* AgZn3 (#44): PBEsol calculated density 8.642 g/cm3, mean distance to the closest neighbouring atom 2.695 angstrom, a 2.798 angstrom, b 8.712 angstrom, lattice parameter c 4.793 angstrom, mean bond length at the Zn site for 12-fold coordination 2.744 angstrom
* tetragonal germanium disulphide (#122), neutral Ge vacancy (VGe), 30 atoms per supercell: HSE06@PBE calculated largest Eg near the Fermi energy 3.212 eV, calculated E_LUMO − E_HOMO 3.212 eV [experiment: undoped GeS2 (amorphous): optical gap = 3.07 eV (298 K, Tauc gap)]
* In2AlN3 (P3m1), neutral N vacancy (next to 3 Al and 1 In), 24-atom cell, from the pure elements: LAK (remark: doubtful: it includes the strain energy of another functional's geometry) formation energy E_f 3.97 eV
* MoWTi2Si4 (#25), neutral W-on-Ti antisite (WTi) (next to 4 Mo, 6 Si and 2 Ti), 32 atoms per supercell: PBE electronic DOS in a window of about ±0.4 eV centered on the Fermi energy 0.447 states/eV per atom
* 1T-hafnium(IV) selenide (#164): MACE-MPA-0 (machine-learned potential) (remark: doubtful: it includes the strain energy of another functional's geometry) formation energy -1.34 eV/atom
* VTiO4 (#7): r2SCAN electronic DOS in a window of about ±0.4 eV centered on the Fermi energy 0.283 states/eV per atom, spin polarization around the Fermi energy 99.38 %, max. atomic spin moment ms 0.787 μ_B
* Ag3Au, (0001) thin film, thickness of about 9 Å, with substitution of the outermost Ag by Pd: PBE E_vac − EF 5.11 eV
* Si4CGe3 (#6), S at the C position (SC) (site 2 of 2), 1/4 substitution: r2SCAN (remark: doubtful) total spin magnetic moment of the cell 0.402 μ_B, max. atomic spin moment ms 0.044 μ_B
* Al3Ga3AsP2Sb3 (#157): PBE calculated density 4.284 g/cm3, mean distance to the closest neighbouring atom 2.485 angstrom, a 7.188 angstrom, lattice parameter c 6.863 angstrom, mean bond length at the As site for 4-fold coordination 2.547 angstrom, mean bond length at the P site for 4-fold coordination 2.448 angstrom
* NbWS2Se2 (Cm), sheet, 2 layers: LDA electronic DOS in a window of about ±0.2 eV centered on the Fermi energy 0.533 states/eV per atom
* tetragonal WSi2 (I4/mmm): PBEsol formation energy -0.45 eV/atom [experiment: formation enthalpy = -22 kcal/mol (C11 tetragonal)]
* In2Te3 (R-3m), sheet, 3 layers: PBE+D3(BJ) E_vac − EF 5.23 eV
* RuFe2Pd (P4/mmm), (110) surface, 8.4 Å film: PBEsol (remark: not the ground state) specific surface energy 2.16 J/m2
* Cu5Ni (#12), (010) slab, film thickness 11.3 Å: PBEsol specific surface energy 1.93 J/m2
* monoclinic hafnium(IV) oxide, (001) slab, film thickness 7.8 Å: PBEsol IP 7.24 eV
* BiSbSe2Te (#160): optB88-vdW bulk modulus 34 GPa [experiment: BiSbSe2Te (alloy, R-3m): bulk modulus = 46.5 GPa (high-pressure X-ray diffraction)]
* Al2RhLi (#225), neutral Al-on-Rh antisite (AlRh), relative to the pure elements, supercell of 32 atoms: r2SCAN formation energy E_f 2.16 eV
* Ge2SiN4 (#9), neutral H interstitial (H_i), 28 atoms per supercell: PBEsol largest displacement magnitude among host-lattice atoms 0.119 angstrom
* wurtzite indium monoantimonide, (11-20) slab, film thickness 9.2 Å: WC (remark: doubtful: it includes the strain energy of another functional's geometry) specific surface energy 0.40 J/m2
* dicobalt boride (#140), (101) slab, film thickness 4.8 Å: PBE specific surface energy 2.66 J/m2
* Ni2FeMn (#123): SevenNet-0 (machine-learned potential) volume 11.1 Å3/atom
* CuTi (#187), (11-20) slab, film thickness 5.4 Å: BLYP electronic DOS in a window of about ±0.2 eV centered on the Fermi energy 1.333 states/eV per atom
* ReSSe (#164), freestanding sheet, 1-layer: r²SCAN+rVV10 electronic DOS in a window of about ±0.2 eV centered on the Fermi energy 0.562 states/eV per atom
* AlGaH6 (Imma): PBE bulk modulus 32 GPa
* Pd3Ru (#221): PET-OMAD-S (machine-learned potential) formation energy 0.22 eV/atom
* PtCu (C2/m), (100) surface, 10.6 Å film: LDA electronic DOS in a window of about ±0.2 eV centered on the Fermi energy 0.857 states/eV per atom
* YInAlN3 (Cm): SevenNet-0 (machine-learned potential) formation energy -0.91 eV/atom
* PtHfSi (#62): PBEsol a 6.525 angstrom, b 3.865 angstrom, lattice parameter c 7.494 angstrom [experiment: a = 6.549, b = 3.883, c = 7.506 Å (powder XRD, on the paper's own axes)]
* Bi2S3 (R-3m), Sb substituting for S (3-fold site), 4.76% Sb: r²SCANh (remark: doubtful) total spin magnetic moment of the cell 0.250 μ_B, max. atomic spin moment ms 0.049 μ_B
* Bi2GaIn (#156): PBEsol (remark: without LO-TO splitting) highest optical phonon frequency at Γ 176 cm^-1
* CuPt-ordered Ga2AsSb (#160): MACE-MPA-0 (machine-learned potential) volume 26.8 Å3/atom
* beta-trisilicon tetranitride, (0001) slab, film thickness 5.9 Å: PBE IP 6.14 eV